First-principles data

With DD-RSH-CAM with spin-orbit coupling, we obtain for Ca2Sn3O8 [C2/m] a computed VBM–CBM gap of 6.03 eV.
Calculations on BaAg2Au3 [Cmcm] with r²SCAN yield a computed VBM–CBM gap of 0.00 eV.
With r2SCAN+rVV10, we obtain for Sc3Te4 [R3m] a computed VBM–CBM gap of 0.00 eV.
Calculations on K4HgP2 [R-3m] with HSE06+D3 yield a computed VBM–CBM gap of 1.78 eV.
With r2SCAN+rVV10, we obtain for 2H-WSe2 a computed VBM–CBM gap of 1.12 eV. In experiments on it, the band gap is 1.2 eV (indirect).
Calculations on CaGa [Cmcm] with optB88-vdW yield a computed VBM–CBM gap of 0.00 eV.
With HSE, we obtain for AlTi2O5 [C2/m] a computed VBM–CBM gap of 0.00 eV.
With r²SCAN, we obtain for Ni3RhGa4 [P4/mmm] a computed VBM–CBM gap of 0.00 eV.
Calculations on Sc2O2S [P-3m1] with r²SCAN yield a computed VBM–CBM gap of 2.37 eV.
With HSE, we obtain for CdIn2GeN4 [Pmn21] a computed VBM–CBM gap of 1.39 eV.
Calculations on Ir3Te2Se6 [R-3] with r²SCAN yield a computed VBM–CBM gap of 0.00 eV.
With HSE, we obtain for LiBaSb [P6_3/mmc] a computed VBM–CBM gap of 1.29 eV.
With HSE, we obtain for CuCd2GaTe4 [I-42m] a computed VBM–CBM gap of 1.29 eV.
Calculations on BaAg2SnS4 [I222] with HSE yield a computed VBM–CBM gap of 1.32 eV. In experiments on it, the optical gap is 1.77 eV (at room temperature, by diffuse reflectance, on a polycrystalline sample).
With HSE, we obtain for Ba3In2O6 [I4/mmm] a computed VBM–CBM gap of 2.12 eV. When it is measured, the band gap is 2.8 eV (tetragonal, powder).
With HSE, we obtain for Li2Zn3F8 [P4_332] a computed VBM–CBM gap of 7.11 eV.
Calculations on PbGeO3 [R-3] with an optimally tuned hybrid with spin-orbit coupling yield a computed VBM–CBM gap of 4.48 eV. Experimentally, PbGeO3 (phase not stated) has an optical gap of 3.94 eV (powder, nanostructure, flower-like microstructures of nanorods 100-300 nm wide, optical absorption edge).
With HSE, we obtain for cubic perovskite KMgH3 a computed VBM–CBM gap of 3.61 eV.
With HSE, we obtain for Bi2Sn3Te6 [R-3m] a computed VBM–CBM gap of 0.56 eV.
With r²SCAN, we obtain for YAlO3 [Pnma] a computed VBM–CBM gap of 6.26 eV.
With HSE, we obtain for Ca2BN2F [Pnma] a computed VBM–CBM gap of 4.13 eV.
With TASK, we obtain for chalcopyrite MgSiAs2 [I-42d] a computed VBM–CBM gap of 2.13 eV. In experiments on it, the optical gap is 1.83 eV (at an unstated temperature).
With DD-r2SCANH with spin-orbit coupling, we obtain for defect chalcopyrite CdIn2Te4 a computed VBM–CBM gap of 1.61 eV. Measurements on it find a band gap of 1.15 eV (indirect).
With HSE, we obtain for Mn2ScO6 [P42/mnm] a computed VBM–CBM gap of 0.25 eV.
Calculations on hexagonal perovskite Ba5Ta4O15 with HSE yield a computed VBM–CBM gap of 4.55 eV. As measured, it has a band gap of 3.9 eV (layered perovskite type, powder).
Calculations on Na2HgGeTe4 [I-4] with HSE yield a computed VBM–CBM gap of 1.68 eV.
With LDA, we obtain for Hf2Ta2C3 [R-3m] a computed VBM–CBM gap of 0.00 eV.
Calculations on AgPt2Se3 [P-3m1] with r2SCAN+rVV10 yield a computed VBM–CBM gap of 0.22 eV.
Calculations on Ca2SnO4 [Pbam] with PBE0 yield a computed VBM–CBM gap of 5.27 eV. Measurements on it find a band gap of 5.05 eV.
With r²SCAN, we obtain for Er3Rh3Ga8 [Immm] (remark: 4f levels left out) a computed VBM–CBM gap of 0.00 eV.
With HSE, we obtain for Na3BP2 [P21/c] a computed VBM–CBM gap of 2.61 eV.
Calculations on BaPd2Al [Pmmn] with r²SCAN yield a computed VBM–CBM gap of 0.00 eV.